First-principles data

crystal; space group; system; method; remark; calculated band-gap energy [eV]; measured
hexagonal WZrMo2S8; P-6m2; -; HSE06+D3(BJ); -; 0.00; -
orthorhombic GaAlIn2SbAs3; Pmm2; -; r²SCANh; -; 1.06; -
rhombohedral silicon phosphide; R3m; at 4 GPa; HSE06+D3(BJ); doubtful: the gap is so narrow that the bands may be crossed or inverted; 0.11; SiP (Cmc21) at ambient pressure: band gap 1.71 eV
tetragonal LaHfIr2; P4/mmm; -; DFT-LDA; -; 0.00; -
tetragonal SrPdP; I41md; uniaxial [100] strain of -1.5%, laterally clamped; r2SCAN meta-GGA; -; 0.00; -
wurtzite zinc sulfide; P63mc; uniaxial [11-20] strain of -2.4%, laterally clamped; HSE06 hybrid DFT; -; 3.32; unstrained ZnS (2H, P63mc): band gap 3.91 eV (2 K, gap at Gamma)
trigonal MgZn2O3; P-3m1; -; optB86b-vdW; -; 1.90; MgZn2O3 (alloy, P63mc): band gap 3.99 eV (film, optical transmission)
monoclinic yttrium(III) selenide; C2/m; biaxially strained by -3% in the (001) plane; GGA-PBEsol; -; 0.81; -
ScZrP2; C2/m; -; HSE06 hybrid DFT; -; 0.00; -
L12 PtCu3; -; biaxially strained by -1.2% in the (001) plane; HSE06 hybrid DFT; -; 0.00; unstrained PtCu3 (ordered L1_2, Pm-3m): band gap 0 eV (metallic, no gap)
tetragonal CdHg3Tl4Cl4; I-42m; -; DFT-LDA; -; 0.00; -
rhombohedral MgIn2SnO6; R3; -; OFR2; -; 1.93; -
monoclinic calcium pyroantimonate; C2/m; -; HSE06 hybrid DFT; -; 4.29; Ca2Sb2O7 (orthorhombic, Imma): band gap 4.5 eV (powder, UV-vis diffuse reflectance)
tetragonal BaAl4Ge2Si; P4/mmm; -; r2SCAN meta-GGA; -; 0.00; -
tetragonal Sr3Al2Se6; I4/mmm; -; HISS; -; 0.00; -
Sr2PdCu; R3m; -3% biaxial strain in the (11-20) plane; GGA-PBEsol; -; 0.00; -
Zr3Co; Cmcm; -; HSE03; -; 0.00; -
orthorhombic La2PtCu; Amm2; biaxially strained by -2.4% in the (100) plane; GGA-PBEsol; -; 0.00; -
Ti6BAs2; P-62m; on the lattice of Ti6BP2; HSE06 hybrid DFT; -; 0.00; -
Ba4AsBiO; I4mm; on the lattice of Ba4SbBiO; r²SCAN0; -; 2.11; -
triclinic Na2HgBr2I2; P1; lattice parameters set to Ag2HgBr2I2 values; GGA-PBEsol; -; 2.10; -
tetragonal AlBAs2; P-4m2; -; WC; -; 0.63; -
orthorhombic CdZn2S2Se; Imm2; -; SCAN+rVV10; -; 1.68; -
orthorhombic lanthanum lutetium oxide; Pnma; biaxially strained by -1% in the (001) plane; r²SCAN+SOC; -; 4.38; unstrained LaLuO3 (perovskite, Pnma): optical gap 5.6 eV